DFT results

1. In2GaSb2P [#44]: PBEsol (remark: without LO-TO splitting) highest zone-center phonon frequency 287 cm-1
2. gamma-CuBr [F-43m], +1% uniaxial strain along [111]: PBEsol (remark: without LO-TO splitting) highest zone-center phonon frequency 148 cm-1; vs experimental value: unstrained CuBr (F-43m): highest zone-centre phonon = 138 cm⁻¹ (single crystal, 80 K, Raman)
3. WMoO6 [Cmm2], started as Cmm2 (form 1): PBEsol (remark: without LO-TO splitting) highest zone-center phonon frequency 1016 cm-1
4. CsBa2PI2 [#187], [0001]–[11-20] shear strain: +3.38%: r2SCAN (remark: without LO-TO splitting) highest zone-center phonon frequency 224 cm-1
5. hexagonal Na3Sb, -1.5% biaxial strain parallel to (0001): PBEsol (remark: without LO-TO splitting) highest zone-center phonon frequency 206 cm-1
6. Ti2PbSnO6 [R-3]: PBE (remark: without LO-TO splitting) highest zone-center phonon frequency 631 cm-1
7. W2MoO9 [#65]: PBE (remark: without LO-TO splitting) highest zone-center phonon frequency 942 cm-1
8. ZrAuSiAs [#129]: SevenNet-l3i5 (machine-learned potential) (remark: without LO-TO splitting) highest zone-center phonon frequency 298 cm-1
9. cubic VN: PBEsol (remark: without LO-TO splitting) highest zone-center phonon frequency 394 cm-1
10. Cs2PdI6 [Fm-3m]: MACE-MPA-0 (machine-learned potential) (remark: without LO-TO splitting) highest zone-center phonon frequency 183 cm-1
11. B3N2As [#194]: rVV10 (remark: without LO-TO splitting) highest zone-center phonon frequency 1389 cm-1
12. AlGaCO [R3m], at 5 GPa: r2SCAN (remark: without LO-TO splitting) highest zone-center phonon frequency 741 cm-1
13. NaCl-type NaBr: PBEsol (remark: without LO-TO splitting) highest zone-center phonon frequency 136 cm-1; vs experimental value: NaBr (Fm-3m): highest zone-centre phonon = 135 cm⁻¹ (film, far-infrared transmission)
14. Ba3Hf2SnO9 [#164]: MACE-MPA-0 (machine-learned potential) (remark: without LO-TO splitting) highest zone-center phonon frequency 729 cm-1
15. vacancy-ordered double perovskite Cs2TiCl6, pressurized to 3 GPa: PET-OMat-S+D3(BJ) (machine-learned potential) (remark: without LO-TO splitting) highest zone-center phonon frequency 331 cm-1
16. ordered Si0.5Ge0.5 [#25], +2.4% biaxial strain parallel to (001): Tersoff (force field) (remark: without LO-TO splitting) highest zone-center phonon frequency 483 cm-1; vs experimental value: Si0.5Ge0.5 (diamond-type random alloy, Fd-3m): highest zone-centre phonon = 490 cm⁻¹ (film, 300 K, Raman scattering)
17. Mg3ZnO4 [Cmmm], -2.4% uniaxial strain along [010]: PBE (remark: doubtful; without LO-TO splitting) highest zone-center phonon frequency 559 cm-1
18. CuAu-I ordered InGaAs2 [P-4m2]: PBE (remark: without LO-TO splitting) highest zone-center phonon frequency 224 cm-1
19. Ba3BPO3 [P63/mmc], +2% biaxial strain in the (0001) plane: r2SCAN (remark: without LO-TO splitting) highest zone-center phonon frequency 1176 cm-1
20. LiNbO3-type InFeO3 [#161]: SevenNet-l3i5 (machine-learned potential) (remark: not the ground state; without LO-TO splitting) highest zone-center phonon frequency 611 cm-1
21. ordered AlP0.5As0.5 [#156], +2% biaxial strain parallel to (0001): GFN1-xTB (tight binding) (remark: without LO-TO splitting) highest zone-center phonon frequency 380 cm-1
22. ThTc2Si2 [I4/mmm], -1.6% biaxial strain in the (001) plane: PBEsol (remark: without LO-TO splitting) highest zone-center phonon frequency 386 cm-1
23. CdHg4S5 [R3m]: Stillinger-Weber (force field) (remark: without LO-TO splitting) highest zone-center phonon frequency 368 cm-1
24. ScCl3 [#148], +1.5% biaxial strain parallel to (0001): PBE+D3(BJ) (remark: without LO-TO splitting) highest zone-center phonon frequency 341 cm-1
25. WGeSi [I4mm]: r2SCAN (remark: without LO-TO splitting) highest zone-center phonon frequency 374 cm-1
26. LaLuO3 [P3m1]: PBE (remark: without LO-TO splitting) highest zone-center phonon frequency 512 cm-1
27. InGaAlP3 [#156]: GFN1-xTB (tight binding) (remark: without LO-TO splitting) highest zone-center phonon frequency 392 cm-1
28. K6ZnTe4 [#186]: PBE (remark: without LO-TO splitting) highest zone-center phonon frequency 149 cm-1
29. cubic antiperovskite Ca3NAs, keeping the Ca3NP lattice: PBE+D3 (remark: without LO-TO splitting) highest zone-center phonon frequency 382 cm-1
30. SC16 GaAs [Pa-3], at 4 GPa: GFN1-xTB (tight binding) (remark: without LO-TO splitting) highest zone-center phonon frequency 244 cm-1; vs experimental value: GaAs (F-43m) at ambient pressure: highest zone-centre phonon = 268.2 cm⁻¹ (far-infrared ellipsometry)
31. SrAuSi3 [I4mm], +1.5% biaxial strain in the (001) plane: PET-OMAD-S (machine-learned potential) (remark: without LO-TO splitting) highest zone-center phonon frequency 360 cm-1
32. ZrO2 [P42/nmc], -1.2% biaxial strain in the (001) plane: PBE (remark: without LO-TO splitting) highest zone-center phonon frequency 646 cm-1; vs experimental value: unstrained ZrO2 (tetragonal, P42/nmc): highest zone-centre phonon = 648 cm⁻¹ (powder, Raman spectroscopy)